{"formula": "cubic Cs₂KYBr₆", "sg": "Fm3̄m, No. 225", "xc": "r2SCAN0", "net magnetic moment μ [μ_B/atom]": 0.0}
{"formula": "NaMn3O4", "sg": "I-4", "xc": "r2SCAN+U", "largest atomic magnetic moment [Bohr magnetons]": 3.99, "net magnetization [T]": 0.00}
{"formula": "orthorhombic CeZn₆Al₃", "sg": "Cmmm, No. 65", "xc": "r2SCAN meta-GGA", "largest atomic magnetic moment [Bohr magnetons]": 0.94, "modulus of the electron spin polarization P(EF) [%]": 0.0}
{"formula": "monoclinic V₂O₅", "sg": "Cc, No. 9", "xc": "r2SCAN+U", "formation energy from the elements [eV atom⁻¹]": -2.3, "measured": "V2O5 (Pmmn): formation enthalpy = -1550.2 kJ/mol (298 K)"}
{"formula": "triclinic Cu₄SiAs₂P₆", "sg": "P1̄, No. 2", "xc": "HSE06 hybrid DFT", "average volume per atom [Å3/atom]": 17}
{"formula": "trigonal Pt₂SnSe₆", "sg": "P3̄1m, No. 162", "xc": "r2SCAN+rVV10", "ρ_calc [g cm⁻³]": 7.52, "cohesive energy Ec [eV atom⁻¹]": 4.00}
{"formula": "tetragonal Pu₃Ru₂Ag", "sg": "P4/mmm, No. 123", "xc": "DFT (PBE)", "net magnetic moment μ [μ_B/atom]": 1.4}
{"formula": "tetragonal Ni₁₁Ga₉", "sg": "P4/m, No. 83", "case": "spin-paired calculation", "xc": "r2SCAN meta-GGA", "ρ_calc [g cm⁻³]": 8.96, "cohesive energy Ec [eV atom⁻¹]": 4.18, "DOS(EF) [per eV per atom]": 0.567}
{"formula": "vacancy-ordered double perovskite Rb₂HfCl₆", "xc": "r2SCAN meta-GGA", "ε∞ (r2SCAN)": 2.88}
{"formula": "monoclinic KNaV₂N₄", "sg": "P2₁/m, No. 11", "xc": "r2SCAN+rVV10", "ρ_calc [g cm⁻³]": 3.42, "decomposition energy (negative if stable) [meV per atom]": 18, "cohesive energy Ec [eV atom⁻¹]": 4.83}
{"formula": "rhombohedral BaPrNi₂O₆", "sg": "R3̄, No. 148", "xc": "r2SCAN meta-GGA", "remark": "4f moments left out; the magnetic order is undecided", "largest atomic magnetic moment [Bohr magnetons]": 1.40, "net magnetization [T]": 0.10, "energetic preference for ferromagnetism over the lowest-lying alternative ordering [meV per magnetic atom]": 0.0}
{"formula": "tetragonal Cr₂PtZn", "sg": "P4/mmm, No. 123", "xc": "DFT (PBE)", "net magnetic moment μ [μ_B/atom]": 0.0}
{"formula": "hexagonal Ba₃Y₂UO₉", "sg": "P6₃/mmc, No. 194", "case": "compare: mixture", "xc": "RPBE", "RPBE band gap [eV]": 1.75}
{"formula": "rhombohedral Na₃Mg₂PCl₄", "sg": "R3̄m, No. 166", "xc": "G0W0 with the Bethe-Salpeter equation (from r2SCAN)", "G0W0-BSE energy of the first direct exciton [eV]": 4.06, "computed Eb of the optical-gap exciton [eV]": 0.47}
{"formula": "orthorhombic CuCoTiO₄", "sg": "Imma, No. 74", "xc": "r2SCAN meta-GGA", "computed band gap [eV]": 0.7}
{"formula": "hexagonal La₂GeI₂", "sg": "P6₃/mmc, No. 194", "xc": "r2SCAN+rVV10", "net magnetic moment μ [μ_B/atom]": 0.0}
{"formula": "monoclinic CdTiTeO₆", "sg": "P2₁, No. 4", "xc": "r2SCAN meta-GGA", "ρ_calc [g cm⁻³]": 5.90, "cohesive energy Ec [eV atom⁻¹]": 4.65}
{"formula": "L-Mg₂NF", "xc": "r2SCAN meta-GGA", "net magnetic moment μ [μ_B/atom]": 0.0}
{"formula": "Na2CdGeO4", "sg": "I-42m", "xc": "r2SCANh", "net magnetic moment μ [μ_B/atom]": 0.0}
{"formula": "orthorhombic Sr₆CoInSi", "sg": "Immm, No. 71", "xc": "r2SCAN meta-GGA", "formation energy from the elements [eV atom⁻¹]": -0.2}
{"formula": "trigonal Mn₂C₆SbBr", "sg": "P3m1, No. 156", "xc": "r2SCAN+rVV10", "net magnetic moment μ [μ_B/atom]": 0.0}
{"formula": "tetragonal MoClF₂", "sg": "P4₂/mnm, No. 136", "xc": "r2SCAN+U", "average volume per atom [Å3/atom]": 17}
{"formula": "monoclinic MnCl₃", "sg": "C2/c, No. 15", "xc": "r2SCAN+U", "ρ_calc [g cm⁻³]": 3.00, "decomposition energy (negative if stable) [meV per atom]": 79, "DOS(EF) [per eV per atom]": 0.06}
{"formula": "tetragonal NiTi₅N₃", "sg": "P4/mmm, No. 123", "xc": "r2SCAN meta-GGA", "formation energy from the elements [eV atom⁻¹]": -1.4}
{"formula": "trigonal LiCdP", "sg": "P3̄m1, No. 164", "xc": "r2SCAN meta-GGA", "formation energy from the elements [eV atom⁻¹]": -0.4}
{"formula": "monoclinic Ca₂HfSnO₆", "sg": "P2₁/m, No. 11", "xc": "DFT (PBE)", "formation energy from the elements [eV atom⁻¹]": -2.8}
{"formula": "rhombohedral RbNdTe₂", "sg": "R3̄m, No. 166", "xc": "HSE06 hybrid DFT", "remark": "4f levels left out", "computed band gap [eV]": 1.9}
{"formula": "tetragonal NiFeReO₆", "sg": "P4₂nm, No. 102", "xc": "r2SCAN+U", "ρ_calc [g cm⁻³]": 6.94}
{"formula": "hexagonal Tm₄BeS₇", "sg": "P6₃, No. 173", "xc": "HSE06 hybrid DFT", "average volume per atom [Å3/atom]": 23}
{"formula": "monoclinic Li₂AlRhO₄", "sg": "C2/m, No. 12", "xc": "r2SCAN meta-GGA", "computed band gap [eV]": 2.0}
{"formula": "AlV2BO8", "sg": "I-4", "xc": "HSE06 hybrid DFT", "computed Eg^dir [eV]": 4.81}
{"formula": "tetragonal LuPt₂Si₂", "sg": "I4/mmm, No. 139", "xc": "r2SCAN meta-GGA", "average volume per atom [Å3/atom]": 17, "measured": "volume = 16.67 Å³/atom (diffraction)"}